SbBN2 [R3m], -0.8% biaxial strain in the (0001) plane by PET-OMAD-S (machine-learned potential) -> atomic volume 10 Å³/atom
WTi2VO8 [Pmmm], -1.5% uniaxial strain along [100] by GGA-PBEsol -> near-Fermi-level density of states (DOS, window half-width ≈ 0.4 eV) 0.483 states/eV per atom, spin polarization ratio near the Fermi energy 47.41 %, highest spin magnetic moment among all atomic sites 0.994 μB
silver aluminium telluride (AgAlTe2) [I-42d] by r²SCAN -> atomic volume 31 Å³/atom; vs observed: volume = 29.31 Å³/atom (diffraction)
Cs2LiNi3F12 [C2/m] by PBE+U -> atomic volume 15 Å³/atom
TiGe [I-4m2] by PBE+SOC -> atomic volume 17 Å³/atom
ordered Ge0.5Si0.5O2 [P-42_1m] by GGA-PBEsol -> a-axis length 4.305 angstrom, unit-cell edge length c 5.581 angstrom, crystal density 5.289 g/cm3, average nearest-neighbor distance ⟨d_NN⟩ 1.795 angstrom, min. O–1NN distance 1.779 angstrom, largest O–ligand distance in the first coordination shell 1.891 angstrom
In5AlN6 [P31m] by GGA-PBEsol -> a-axis length 5.996 angstrom, unit-cell edge length c 5.593 angstrom, crystal density 6.532 g/cm3, average nearest-neighbor distance ⟨d_NN⟩ 2.043 angstrom
Co2NiGe2Si [P3m1] by MACE-MPA-0 (machine-learned potential) (remark: doubtful: it relaxed to a cell whose proportions differ from the given one's by over 8%) -> atomic volume 12 Å³/atom
V3GeSe8, atomically thin sheet by GGA-PBE -> highest spin magnetic moment among all atomic sites 0.857 μB
ordered Sb2Se2.5S0.5, atomically thin sheet by GGA-PBEsol (remark: doubtful) -> harmonic mean of the directional hole effective masses 1.028 m_e
TaVSe5 [Pm], pressure: 1.5 GPa by PBE+D3(BJ) -> largest Ta–ligand distance in the first coordination shell 2.620 angstrom, relative volume change -6.202 %
Ca3CdCrO6 [R-3c] by r²SCAN -> highest spin magnetic moment among all atomic sites 2.100 μB